Simulation summary

BeAgNaSiS4 (I-4)
functional: DFT-r2SCAN
volume: 19.6 Å³ per atom

RbKHf4Sb4ON (P2/m)
functional: DFT-r2SCAN
volume: 24.3 Å³ per atom

Ga10Zn4Mo5Mg (I4/m)
functional: DFT-r2SCAN
volume: 14.8 Å³ per atom

CdSr2S3 (Pnma)
functional: r2SCAN+rVV10
volume: 25.1 Å³ per atom

ScTa5C6 (C2/m)
functional: DFT-r2SCAN
volume: 11.2 Å³ per atom

GaN (Pbca)
functional: DFT-r2SCAN
volume: 11.5 Å³ per atom
measured: GaN (P63mc): volume 11.52 Å³/atom (diffraction)

V4TiO12 (P213)
functional: r2SCAN+U
volume: 15.7 Å³ per atom

HfAl3ScY2CaO12 (Ibca)
functional: DFT-r2SCAN
volume: 11.9 Å³ per atom

Y7As3Se6 (R-3)
functional: DFT-r2SCAN
volume: 27.4 Å³ per atom

ordered Cd0.5Zn0.5O (Pna21)
functional: r2SCAN+rVV10
volume: 13.7 Å³ per atom

Ti15ScO32 (I-4m2)
functional: DFT-r2SCAN
volume: 11.5 Å³ per atom

Lu3Ba4NaH6O6 (R-3c)
functional: DFT-r2SCAN
volume: 15.7 Å³ per atom

akimotoite (MgSiO3)
functional: DFT-r2SCAN
volume: 8.8 Å³ per atom
measured: volume 8.75 Å³/atom (diffraction)

BiGeTaO6 (P312)
functional: DFT-r2SCAN
volume: 12.7 Å³ per atom

IrPO4 (Cmcm)
functional: r2SCAN+rVV10
volume: 10.8 Å³ per atom

PtFe (Pmma)
functional: DFT-r2SCAN
volume: 14.0 Å³ per atom
measured: PtFe (P4/mmm): volume 13.80 Å³/atom (diffraction)

Hf3GaY2N3 (C2/m)
functional: DFT-r2SCAN
volume: 15.6 Å³ per atom

InZn2AsTe2 (Pmn21)
functional: r2SCAN+rVV10
volume: 28.1 Å³ per atom

FeNiSi (Pnma)
functional: DFT-r2SCAN
volume: 11.1 Å³ per atom

Ru4YLaSi4 (P4mm)
functional: DFT-r2SCAN
volume: 17.1 Å³ per atom

Zr4Ca2C3O3 (P21/m)
functional: DFT-r2SCAN
volume: 13.1 Å³ per atom

MnN (I4/mmm)
functional: DFT-r2SCAN
volume: 10.2 Å³ per atom

Hf24Si7PoO64 (C2)
functional: DFT-r2SCAN
volume: 10.7 Å³ per atom

perovskite-type NbRbO3 (Amm2)
functional: DFT-r2SCAN
volume: 13.8 Å³ per atom
measured: volume 13.63 Å³/atom (300 K, diffraction)

IrCa4O6 (R-3c)
functional: DFT-r2SCAN
volume: 12.7 Å³ per atom
measured: volume 12.59 Å³/atom (293 K, diffraction)

Si27As4 (I-43m)
functional: DFT-r2SCAN
volume: 20.6 Å³ per atom

LiGdSi2N4 (Pc)
functional: DFT-r2SCAN
volume: 11.5 Å³ per atom

Be13Ca2N10 (C2)
functional: r2SCANh
volume: 7.5 Å³ per atom

AgPd7O12 (P2/m)
functional: r2SCAN+U
volume: 11.4 Å³ per atom

SnLa2Te2 (P4/nmm)
functional: DFT-r2SCAN
volume: 34.0 Å³ per atom

CoScSi2 (Cmcm)
functional: DFT-r2SCAN
volume: 13.7 Å³ per atom

kesterite SnBeCu2S4
functional: DFT-HSE06
volume: 18.6 Å³ per atom